DFT results

## FeNb₂O₆ (space group No. 136)
DFT (r2SCAN) results
remark: doubtful: the gap is so narrow that the bands may be inverted
mean electron mass: 1.36 m_e

## CO₂ phase III, pressurized to 4 GPa
HSE06+D3 results
mean electron mass: 0.94 m_e

## wurtzite ZnS (space group No. 186), applied [11̄00]–[112̄0] shear of +2.4%
DFT (LDA) results
mean electron mass: 0.17 m_e
experiment: unstrained ZnS (P63mc): electron mass 0.28 m_e (experimental value quoted from Madelung's 1992 compilation)

## BaSrZr₃O₈ (space group No. 8)
BLYP results
mean electron mass: 1.74 m_e

## Mg₂Zn₃S₂Se₃ (space group No. 44), (010) biaxial strain, ε = +2%
DFT-PBEsol results
mean electron mass: 0.15 m_e

## monoclinic benzene (C₆H₆), ε_biax = +3% in the (001) plane, all other strains zero
rVV10 results
mean electron mass: 1.50 m_e

## h-BN, -3.6% axial strain along [11̄00] at fixed cross-section
rev-vdW-DF2 results
mean electron mass: 0.53 m_e

## C₁₈H₁₂As₄ (space group No. 2)
r²SCAN+D3(BJ) results
remark: doubtful: the cells may differ in a second way, such as a distortion that only some of them made, so their differences needn't come from the stated change
mean electron mass: 0.72 m_e

## NbOI₃ (space group No. 5)
rev-vdW-DF2 results
remark: doubtful
mean electron mass: 3.11 m_e

## SnC₂N₂Se₂ (space group No. 2), pressurized to 1 GPa
MS1 results
mean electron mass: 1.30 m_e

## PbBiSbTe4 (space group P21/m)
r²SCAN+rVV10 results
mean electron mass: 0.14 m_e

## Ti3Si5C8 (space group P3m1)
DFT (r2SCAN) results
mean electron mass: 1.31 m_e

## K₄Pt₂Te₃Se (space group No. 8), (100) biaxial strain, ε = -0.8%
DFT (r2SCAN) results
remark: doubtful
mean electron mass: 0.42 m_e

## Pb₂ZnSn₃S₆ (space group No. 12), in the unit cell of Pb₂CdSn₃S₆
DFT-PBEsol results
remark: doubtful: the gap is so narrow that the bands may be inverted
mean electron mass: 0.19 m_e

## Tl₂SCl₄Br₂ (space group No. 139)
hybrid DFT (HSE06) results
mean electron mass: 0.54 m_e

## Zn3TlInSe6 (space group R3)
vdW-DF2 results
mean electron mass: 0.07 m_e

## lithium niobate-type MgTiO₃, (0001) biaxial strain, ε = -1%
HLE16 results
remark: doubtful
mean electron mass: 2.23 m_e

## CdPb₂ZnO₄ (space group No. 44)
DFT (r2SCAN) results
mean electron mass: 0.31 m_e

## ZrMnO₄ (space group No. 14), in the unit cell of TiMnO₄
DFT-PBEsol results
mean electron mass: 0.60 m_e

## Cs₂InSb (space group No. 11)
DFT-PBEsol results
remark: doubtful: the gap is so narrow that the bands may be inverted
mean electron mass: 0.54 m_e

## Ba₃Al₂O₆ (space group No. 139)
TASK results
mean electron mass: 0.99 m_e

## Pb₄SnSe₃Te₂ (space group No. 166)
optB88-vdW results
remark: doubtful
mean electron mass: 0.12 m_e

## Ca2Ge4Se3S3 (space group P2/m)
DFT (r2SCAN) results
mean electron mass: 0.24 m_e

## hexagonal Gd₂O₃ (space group No. 164), (112̄0) biaxial strain, ε = +0.8%
DFT (r2SCAN) results
remark: doubtful
mean electron mass: 0.73 m_e

## Sc₂TaNbN₄O₂ (space group No. 6)
DFT-PBEsol results
remark: doubtful
mean electron mass: 1.35 m_e

## Al₆N₅As (space group No. 146), ε_biax = +1% in the (0001) plane, all other strains zero
DFT-PBEsol results
mean electron mass: 0.23 m_e

## NaBaAgGeS₄ (space group No. 82)
SCAN+rVV10 results
mean electron mass: 0.60 m_e

## CaZn₂S₃ (space group No. 12)
WC results
remark: doubtful
mean electron mass: 0.46 m_e

## Sn₂Pb₂SSe₃ (space group No. 156)
TASK results
mean electron mass: 0.30 m_e

## CsCdCoH₆ (space group No. 149), pressurized to 3 GPa
DFT (LDA) results
mean electron mass: 0.93 m_e

## Sn3Ge2SiN8 (space group R3m), +0.5% uniaxial strain along [1-100]
DFT (r2SCAN) results
mean electron mass: 0.21 m_e

## MgPbHg₂Te₄ (space group No. 121)
MGGAC results
mean electron mass: 0.24 m_e